r2SCAN+D4 run on zinc-blende AlAs (space group F-43m), +2% biaxial strain in the (111) plane finished: volume = 23.4 Å³ per atom [observed: unstrained AlAs (F-43m): volume = 22.67 Å³/atom (diffraction)]
GGA-PBEsol run on SnSi4 (space group R-3m) finished: volume = 22.6 Å³ per atom
PET-OMat-S+D3(BJ) (machine-learned potential) run on 3R-WSe2 finished: volume = 20.0 Å³ per atom [observed: WSe2 (P63/mmc): volume = 20.26 Å³/atom (diffraction)]
N12 run on ordered ZrS0.5Se0.5Te (space group Imm2) finished: volume = 28.1 Å³ per atom
r²SCAN run on Rb2LiIrBr6 (space group P-3m1), -2.4% biaxial strain in the (11-20) plane finished: volume = 29.4 Å³ per atom
GGA-PBEsol run on ZnSnP2 (space group P-4m2), -0.8% biaxial strain in the (001) plane finished: volume = 22.1 Å³ per atom
LDA run on KAgSe (space group P4/nmm) finished: volume = 23.7 Å³ per atom [observed: volume = 25.84 Å³/atom (diffraction)]
PBEsol+D3 run on SrPH (space group R3m) finished: volume = 19.7 Å³ per atom
HSE run on ordered Cd0.5Hg0.5S (space group I-42d), +1% biaxial strain in the (100) plane finished: volume = 25.9 Å³ per atom
GGA-PBEsol run on Li2AuBr (space group Fm-3m) finished: volume = 18.7 Å³ per atom
MACE-MPA-0 (machine-learned potential) run on V4Mo3 (space group R-3m) finished: volume = 14.4 Å³ per atom
LDA run on Ba2Pd2SiGe5 (space group Amm2) finished: volume = 20.3 Å³ per atom